Compound  Space group  System  experiment  Method  Remark  Result
orthorhombic tridymite (silica)  C222_1, No. 20  ε_biax = -2% in the (100) plane  unstrained SiO2 (C2221): volume 15.08 Å³/atom (diffraction)  DFT-PBEsol  -  average volume per atom 14.6 Å³ per atom
NaMgAs  P-6m2  -  NaMgAs (P4/nmm): volume 23.26 Å³/atom (diffraction)  PET-MAD-S 1.6 (machine-learned potential)  -  average volume per atom 25.8 Å³ per atom
diplatinum silicide  I4/mmm, No. 139  under uniaxial strain of +2% in the [001] direction  -  DFT-PBEsol  -  theoretical E_g 0.00 eV
Cr2AlB  P6_3/mmc, No. 194  under uniaxial strain of +1.6% in the [11-20] direction  -  DFT-HSE06  -  electronic density of states near the Fermi level (within about 0.2 eV) 0.172 states/eV per atom; strain-induced change in total energy 0.491 meV/atom; σ (uniaxial, tension positive) 2.064 GPa
Ca2ZnIn3  Cm, No. 8  -  -  DFT-PBEsol  -  resistivity ρ at 300 K 32.4 μΩ·cm
CaPtBN  P4/nmm, No. 129  using the CaNiBN cell parameters  -  DFT (LDA)  -  theoretical E_g 0.00 eV
GaBP2  R3m, No. 160  ε_biax = +1% in the (0001) plane  -  GW (G0W0 from r2SCAN)  -  theoretical minimum direct energy gap 2.037 eV
Ge7C3  Imm2, No. 44  -  -  DFT-PBEsol  -  electronic density of states near the Fermi level (within about 0.2 eV) 0.145 states/eV per atom; Voigt–Reuss–Hill shear modulus 67.68 GPa; Young's modulus (Voigt–Reuss–Hill average) 169.1 GPa; isotropic Poisson ratio (VRH) 0.249; empirical-model Hv 10.22 GPa; aggregate compressional wave velocity V_P 5.942 km/s
MgCd4Hg3S8  P3m1, No. 156  -  -  PET-MAD-S 1.6+D3(BJ) (machine-learned potential)  -  average volume per atom 24.9 Å³ per atom
MgTiCuZn  F-43m, No. 216  -  -  DFT-r2SCAN  -  density 5.545 g/cm3; average nearest-neighbor distance ⟨d_NN⟩ 2.694 Å; cell length a 6.222 Å; average nearest-neighbor distance at the 8-coordinate Ti site 2.694 Å
tetragonal barium molybdate  -  ε_biax = +1.5% in the (001) plane  -  vdW-DF3-opt1  -  strain-induced change in total energy 2.292 meV/atom; direction-averaged in-plane stress σ_ip (positive for tension) 1.567 GPa
ordered Zr0.5Ti0.5Te2  P2/m, No. 10  ε_biax = +2.4% in the (100) plane  -  rVV10  -  theoretical E_g 0.00 eV
L12 VRh3  -  -  -  DFT-PBEsol  -  electronic density of states near the Fermi level (within about 0.2 eV) 0.584 states/eV per atom; average Fermi velocity 4.916 10⁵ m/s
half-Heusler lithium zinc antimonide  -  -  -  AM05  -  average volume per atom 21.3 Å³ per atom
Ga3AlPAs3  Pmm2  -3% biaxial strain in the (001) plane  -  DFT-PBEsol  doubtful  static dielectric constant κ 13.5
Ta5MoCN5  P3m1, No. 156  -  -  r2SCAN+SOC  -  enthalpy of formation -1.01 eV/atom
GaN4  P-1, No. 2  -  -  DFT-r2SCAN  doubtful: two programs disagree under PBEsol  average volume per atom 12.6 Å³ per atom
BaCu2Ga2  I4/mmm, No. 139  -  -  SevenNet-0 (machine-learned potential)  -  average volume per atom 21.4 Å³ per atom
Nb3Pd  Pm-3n, No. 223  using the V3Pd cell parameters  -  DFT-HSE06  doubtful: the k-mesh, or the interpolation on it, may be too coarse; without LO-TO splitting  maximum zone-center phonon frequency (no LO-TO splitting) 322 cm-1
Ti2Cu  I4/mmm, No. 139  -  -  PBEsol+DMFT  -  maximum dynamically screened moment of a d shell in the paramagnetic state 0.096 Bohr magnetons; max. instantaneous d moment 1.671 Bohr magnetons; quasiparticle mass enhancement 1/Z 1.126
Ta2W2MoN5  P3m1, No. 156  +2.4% [0001] uniaxial strain, lateral dimensions fixed  -  DFT-r2SCAN  -  electronic density of states near the Fermi level (within about 0.2 eV) 0.432 states/eV per atom; strain-induced change in total energy 12.27 meV/atom; σ (uniaxial, tension positive) 15.54 GPa
Ta2P3  P-6m2, No. 187  using the Mo2P3 cell parameters  -  DFT-PBEsol  -  electronic density of states near the Fermi level (within about 0.2 eV) 0.524 states/eV per atom; isotropically averaged Drude plasma energy 3.394 eV; intraband plasma energy for polarisation parallel to the basal plane 3.370 eV; ω_p ∥ c 3.440 eV; orientation-averaged ρλ product 19.50 10⁻¹⁶ Ω m²; ρ_0λ within the basal plane 19.14 10⁻¹⁶ Ω m²
ordered Sn0.4375Si0.5625  R3m, No. 160  -  -  DFT-PBEsol  without LO-TO splitting  maximum zone-center phonon frequency (no LO-TO splitting) 451 cm-1
NbIr4  I4/m  -  -  DFT-r2SCAN  -  lowest q = 0 optical phonon frequency ν_opt (minus sign if imaginary) 105.9 cm-1
Au2Pd2SnSb  I4mm, No. 107  -  -  DFT-r2SCAN  without LO-TO splitting  maximum zone-center phonon frequency (no LO-TO splitting) 165 cm-1
Ti3Zn2Cd  Cmmm, No. 65  using the Ti3Zn2Ga cell parameters  -  DFT-PBEsol  -  lowest q = 0 optical phonon frequency ν_opt (minus sign if imaginary) 121.1 cm-1
RbMgP3O6  R3  -  -  DFT-r2SCAN  -  m_e* 1.27 m₀
Be2CuInTe4  I-42m  -  -  DFT-PBEsol  -  average volume per atom 25.7 Å³ per atom
Al5P2AsN2  I-4m2, No. 119  at 3 gigapascals  -  r2SCAN+D4  -  average volume per atom 15.5 Å³ per atom
KNaYScTe4  P2/m, No. 10  -  -  PBEsol+D3(BJ)-ATM  -  aggregate compressional wave velocity V_P 3.647 km/s; polycrystalline transverse sound velocity 2.094 km/s; Θ_D (elastic) 223.1 K
AgAlSn  F-43m, No. 216  -  -  DFT-r2SCAN  doubtful: two programs disagree under PBEsol  EPC constant λ 0.717
In2Al3As5  I-4m2  -  -  TM  -  enthalpy of formation -0.30 eV/atom